Calculated properties

- PtTe$_{2}$Se$_{2}$ (C2/m): r²SCAN+rVV10 average volume per atom 27.6 A^3/atom
- hexagonal At2HLa (P6_3/mmc): r²SCAN+rVV10 average volume per atom 31.6 A^3/atom
- SrAg$_{2}$MnV$_{2}$O$_{8}$ (C2/c): r²SCAN+U average volume per atom 13.5 A^3/atom; vs lab value: volume = 13.45 Å³/atom (diffraction)
- Ti0.487Zr0.513S2 (P-3m1), random alloy: r²SCAN+rVV10 average volume per atom 21.1 A^3/atom
- La$_{0.125}$Y$_{0.875}$VO$_{4}$ (I4$_{1}$/amd), chemically disordered alloy: r²SCAN average volume per atom 13.5 A^3/atom
- ScTeI (Pmmn): r²SCAN+rVV10 average volume per atom 33.6 A^3/atom
- Al$_{0.75}$Y$_{0.25}$B$_{2}$ (P6/mmm), chemically disordered alloy: r²SCAN average volume per atom 9.5 A^3/atom
- Ta$_{0.233}$W$_{0.767}$B (Cmcm), chemically disordered alloy: r²SCAN average volume per atom 10.5 A^3/atom